crystal; space group; system; functional; result; expt.
wurtzite InP; P63mc; -; r²SCAN+D3(BJ); computed band-gap energy 1.18 eV; InP (P63mc): band gap 1.42 eV (nanostructure, 300 K, photoluminescence)
ZrNbV4; F-43m; +1% uniaxial strain along [111]; PET-OMAD-S (machine-learned potential); V/N 15.3 Å³/atom; -
monoclinic Y2HfN2; C2/m, no. 12; -; optB86b-vdW; N(E) within ~0.4 eV of E_F 0.597 states/eV per atom; -
cubic TiRhAs; F-43m, no. 216; -; LDA; "second-order elastic constant C44 77.60 GPa; ν_VRH 0.351; v_L (polycrystal) 5.851 km s⁻¹; polycrystalline transverse sound velocity 2.804 km s⁻¹; Debye temperature from elastic constants 371.3 K"; -